First-principles data

BiSbSeTe₂ [R3m, #160]
functional: r²SCAN+D3(BJ)
theoretical bandgap: 0.35 eV

Ta₂O₅ (tantalum pentoxide) [Cmmm, #65]
functional: DFT (LDA)
theoretical bandgap: 2.12 eV
lab value: Ta2O5 (phase not stated): band gap = 4.2 eV (300 K)

ordered In₀.₅Ga₀.₅S [R3m, #160], nanosheet, 1 layer thick
functional: PBE+D3(BJ)
theoretical bandgap: 1.98 eV

Bi₂SbAsSeTe₅ [Pm, #6]
functional: DFT-HSE06
remark: doubtful: the step to a band edge, which was taken from another method's bands, may not hold here
theoretical bandgap: 0.32 eV

ordered Al₀.₅Ga₀.₅N [P4̄m2, #115], (100)-oriented surface, 14.1 Å thick layer
functional: r²SCAN+D3(BJ)
theoretical bandgap: 2.59 eV

ordered Cs₀.₅Li₀.₅Br [P4/nmm, #129]
functional: revPBE+D3(BJ)
theoretical bandgap: 4.52 eV

baddeleyite-type TiO2 [P21/c], (100) surface, 9.4 Å film
functional: DFT-r2SCAN
theoretical bandgap: 2.71 eV
lab value: bulk TiO2 (phase not stated): band gap = 3.2 eV (pure)

zinc blende Si₀.₅Ge₀.₅, (110)-oriented surface, H-capped slab of thickness 3.9 Å
functional: DFT-HSE06
theoretical bandgap: 2.92 eV
lab value: Si0.5Ge0.5 (alloy, amorphous): optical gap = 1.45 eV (film, hydrogenated a-Si,Ge:H, about 50 at.% Ge, glow discharge, Tauc plot)

Ta₂W₂SSe₇ [Pm, #6]
functional: r²SCAN+rVV10
theoretical bandgap: 0.00 eV

In₆WO₁₂ [R3̄, #148]
functional: TPSS
theoretical bandgap: 2.17 eV

TiZrO4 [P-421m], (100) surface, 4.8 Å film
functional: DFT-PBE
theoretical bandgap: 3.52 eV
lab value: bulk TiZrO4 (alloy, Pbcn): band gap = 3.65 eV (diffuse reflectance at room temperature)

MoSeTe [P63mc]
functional: PBE0@PBE
theoretical bandgap: 1.69 eV

ZrSiN₂O [Cm, #8]
functional: mBJ
theoretical bandgap: 3.88 eV

AgCu2Sn [Cmcm]
functional: BLYP
theoretical bandgap: 0.00 eV

PbSn₃O₄ [Amm2, #38]
functional: HSE06@PBE
theoretical bandgap: 0.69 eV

Ga2TeSe [R3m]
functional: optB86b-vdW
theoretical bandgap: 0.25 eV
lab value: GaTe0.5Se0.5 (alloy, monoclinic, C2/m): band gap = 1.8 eV (nanostructure, photoluminescence)

Ga₄BAs₅ [R3m, #160]
functional: PBEsol+D3
theoretical bandgap: 0.00 eV

CaZn₂AsP [P3m1, #156]
functional: DFT-PBE
theoretical bandgap: 0.61 eV

Cs₂GeCl₆ (cesium hexachlorogermanate) [Fm3̄m, #225], (111)-oriented surface, 11.8 Å thick layer
functional: PW91
theoretical bandgap: 2.37 eV

chalcopyrite CdGeAs2 [I-42d], (110) surface, 8.4 Å film
functional: DFT-r2SCAN
theoretical bandgap: 0.73 eV
lab value: bulk CdGeAs2 (I-42d): band gap = 0.57 eV

AuInO₂ [R3̄m, #166], (101̄0)-oriented surface, 5.7 Å thick layer
functional: DFT-PBEsol
theoretical bandgap: 0.00 eV

Pt₂Ni₃Cu [P2/m, #10], (001)-oriented surface, 6.2 Å thick layer
functional: DFT-PBEsol
theoretical bandgap: 0.00 eV

TiSiC₂ [R3m, #160]
functional: DFT-PBEsol
theoretical bandgap: 1.23 eV

rock-salt InAs [Fm-3m], (001) surface, 11.5 Å film
functional: PBE+D3(BJ)
theoretical bandgap: 0.00 eV
lab value: bulk InAs (phase not stated): band gap = 0.36 eV (direct, approximate value)

ordered GaAs₀.₄Sb₀.₆ [Imm2, #44], (100)-oriented surface, 4.2 Å thick layer
functional: HSEsol
theoretical bandgap: 1.73 eV

Sr2ZnWO6 [Fm-3m]
functional: GW (G₀W₀@PBE)
theoretical bandgap: 4.46 eV

Nb₂WMo₂ [Fmm2, #42]
functional: DFT-r2SCAN
theoretical bandgap: 0.00 eV

2H-SnS2 [P-3m1], sheet, 1 layer
functional: DFT-HSE06
theoretical bandgap: 2.41 eV
lab value: SnS2 (P-3m1): band gap = 2.27 eV (monolayer)

hexagonal molybdenum ditelluride
functional: HSE06@PBE
theoretical bandgap: 1.06 eV
lab value: band gap = 1.0 eV (indirect, bulk)

LiMg2 [R32], (10-10) surface, 6.3 Å film
functional: DFT (LDA)
theoretical bandgap: 0.00 eV

ZnAs2 [I4122]
functional: PBE0
theoretical bandgap: 1.86 eV
lab value: ZnAs2 (P21/c): band gap = 0.9 eV (298 K)

Ca₂NBr (calcium nitride bromide) [R3̄m, #166]
functional: PBE+D4
theoretical bandgap: 2.38 eV